Calculated properties

r²SCAN+rVV10 run on AgAlS2 in P3m1, Pt substituting for Al, 1 in 9 finished: total magnetic moment per cell = 1 μ_B, maximum spin magnetic moment on a single atom = 0.406 μ_B
r2SCAN run on Zr3Ge2 in P4/mbm, neutral Ge vacancy, 30-atom cell finished: mean outward NN displacement Δr around the defect = -0.006 Å, largest displacement magnitude among host-lattice atoms = 0.049 Å
HSE06 run on Hf3Rh4In in R-3m, neutral Rh vacancy (8-fold site), 32-atom cell, from the pure elements (remark: doubtful: it includes the strain energy of another functional's geometry) finished: formation energy E_f = 1.73 eV
r2SCAN run on Sc₂Pd₂Ag in P4/mbm, Zn_Pd center, on 1 of 12 sublattice sites finished: D(E) averaged from about 0.4 eV below to about 0.4 eV above EF = 0.654 states/eV per atom
WC run on L21 TiCo₂Al finished: D(E) averaged from about 0.4 eV below to about 0.4 eV above EF = 0.583 states/eV per atom, electron spin polarization in an energy window around EF = 39.00 %, maximum spin magnetic moment on a single atom = 0.604 μ_B [experiment: ordered moment 0.35 μB (for Co)]
PBEsol run on SnGeSi₄N₈ in I-4 finished: calculated largest energy gap near the Fermi level = 2.545 eV, calculated energy gap between occupied and unoccupied states = 2.545 eV
r²SCAN+SOC run on Ta2NbMo8 in C2/m, (100) surface, 7.8 Å film finished: D(E) averaged from about 0.2 eV below to about 0.2 eV above EF = 0.981 states/eV per atom
MS-B86bl run on Mg₂Au₃Cu(010) in Cmmm, film 13.4 angstroms in thickness finished: work function = 4.24 eV
HSE06 run on monoclinic silver carbonate, Ga_Ag center, on 1 of 12 sublattice sites finished: calculated largest energy gap near the Fermi level = 2.192 eV, calculated energy gap between occupied and unoccupied states = 2.192 eV [experiment: undoped Ag2CO3 (monoclinic, P21/m): band gap 2.5 eV]
SOGGA run on Ba₅Rh₂Au in Fmmm, neutral Rhᵢ center, calculated in a cell of 32 atoms finished: D(E) averaged from about 0.4 eV below to about 0.4 eV above EF = 0.660 states/eV per atom
HSE06 run on Rb2LiCrI6 in P-3m1, (10-10) surface, 13.6 Å film finished: calculated E_gap = 2.07 eV
rVV10 run on Mg₄LaY in F-43m, Hf_Y center, on 1 of 8 sublattice sites finished: D(E) averaged from about 0.4 eV below to about 0.4 eV above EF = 1.073 states/eV per atom